MACE-MPA-0 (machine-learned potential) gives wurtzite AlP [P63mc] (+3.38% shear strain between [11-20] and [0001]) an energy relative to the unstrained cell of 2.691 meV/atom and a shear stress of 1.222 GPa.
GGA-PBE gives O4TiV [Cmmm] ((100) plane strained biaxially by -0.8%) a density of states within about 0.2 eV of the Fermi level of 0.447 states/eV per atom, a spin polarisation near the Fermi level of 99.72 % and a largest spin moment on one atom of 1.079 μB.
PET-OMAD-S (machine-learned potential) gives MoAs [I41md] an elastic constant C44 of 66.48 GPa.
GGA-PBEsol gives TaRuCo2 [P4/mmm] a bulk modulus of 283 GPa.
GGA-PBE gives InN6Sc5 [Cmmm] ((100) plane strained biaxially by +1.5%) a mean electron effective mass of 0.28 m_e.
PET-OMat-S (machine-learned potential) gives BrCsF6 [R-3] (-2.25% [0001] uniaxial strain) a volume of 19.3 Å³/atom. Experiment gives unstrained BrCsF6 (R-3) a volume of 17.48 Å³/atom (diffraction).
GGA-PBEsol predicts that ordered In0.5Ga0.5Sb [P3m1] (with the lattice vectors of InAlSb2) has a shear modulus (Hill average) of 23.91 GPa, a Young's modulus (Hill average) of 60.77 GPa, an elastic constant C11 of 77.47 GPa, an elastic constant C12 of 29.78 GPa, an elastic constant C13 of 21.96 GPa and an elastic constant C33 of 95.44 GPa.
GGA-PBE predicts that HfN3NbZr [Imm2] ((100) plane strained biaxially by +0.75%) has a density of states within about 0.2 eV of the Fermi level of 0.343 states/eV per atom, an energy relative to the unstrained cell of 2.012 meV/atom and a mean in-plane stress, positive in tension of 3.771 GPa.
revPBE predicts that LaO12Sb5 [R-3m] ((0001) plane strained biaxially by +2.4%) has a mean electron effective mass of 1.25 m_e.
r²SCAN predicts that AlSb [R-3m] (at 2 GPa) has a density of states within about 0.2 eV of the Fermi level of 0.487 states/eV per atom and a mean Fermi velocity of 14.47 10⁵ m/s.
revPBE gives Al2Ir [P4/mmm] (+1.5% [110] uniaxial strain) a density of states within about 0.2 eV of the Fermi level of 0.317 states/eV per atom and a mean Fermi velocity of 8.557 10⁵ m/s.
r²SCAN predicts that MoNbW [P3m1] has a volume of 16.4 Å³/atom.
GGA-PBE gives GaK2NaP2 [Ibam] (+3% [010] uniaxial strain) an energy relative to the unstrained cell of 1.872 meV/atom and a uniaxial stress, positive in tension of 0.807 GPa.
PET-OMat-S (machine-learned potential) predicts that TiNbSi4 [Amm2] (+3% uniaxial strain along [001]) has a volume of 15.0 Å³/atom.
DFT-LDA gives CdPb3S4 [R-3m] ((0001) plane strained biaxially by +1%) a mean electron effective mass of 0.15 m_e.
GGA-PBEsol predicts that NiRh5 [P-6m2] has a volume of 13.1 Å³/atom.